DFT results

crystal & symmetry & case & functional & result & experiment \\
\hline
tetragonal Ta₄Mn & I4/m, tetragonal & lattice parameters set to Ta₄Mo values & v2-sregTM & density of states within about 0.2 eV of the Fermi energy 0.905 states/eV per atom & - \\
hexagonal osmium trioxide & P6/mmm, hexagonal & - & HISS & density of states within about 0.2 eV of the Fermi energy 0.237 states/eV per atom; ⟨vF⟩ 7.872 10⁵ m/s & - \\
WSSe & Pm & +2.25% uniaxial strain along [001], other dimensions held & r2SCAN+D3(BJ) & calculated Eg (direct) 1.380 eV & WSSe (alloy, P63/mmc): optical gap 1.77 eV (1 layer, micro-photoluminescence peak) \\
orthorhombic Cd₂Mg₃S₃Se₂ & Imm2, orthorhombic & +0.8% equibiaxial strain in (010) & HSE06 hybrid DFT & calculated Eg (direct) 2.845 eV & - \\